cubic perovskite barium zirconium oxide was studied in DFT (PBE), where its shear elastic modulus equals 92 GPa and its Young's modulus (Y) equals 229 GPa. When it is measured, the shear modulus is 103 GPa and the Young's modulus is 243 GPa.
B2Cu2S3 (space group C2/m, #12) was studied in DFT (PBE), where its magnetization M equals 0.00 μ_B/atom.
Pb6Mg2Ge11O30 (space group R-3) was studied in r2SCAN+rVV10, where its incompressibility equals 54 GPa.
rubidium germanium tribromide (space group R3m, #160) was studied in HSE06 hybrid DFT, where its theoretical smallest direct gap equals 1.26 eV.